Q: What does PBEsol+D3(BJ) give for orthorhombic SiS2 [Ibam] (remark: doubtful: it relaxed to a cell whose proportions differ from the given one's by over 8%)?
A: The mean atomic volume is 22.0 Å³/atom.
Experimentally, it has a volume of 24.65 Å³/atom (diffraction).

Task: estimate the optB86b-vdW result for W<sub>2</sub>TiC<sub>2</sub> [#71].
Answer: mean atomic volume 11.7 Å³/atom

Task: estimate the r²SCAN+D3(BJ) result for HRhS<sub>2</sub> [#31] (under biaxial strain of -1% in the (010) plane).
Answer: strain energy 1.848 meV atom⁻¹ and average of the two in-plane principal stresses (tension taken as positive) -1.913 GPa

Task: estimate the HSE result for Cs2KH6N3 [Cm].
Answer: formation energy -0.33 eV atom⁻¹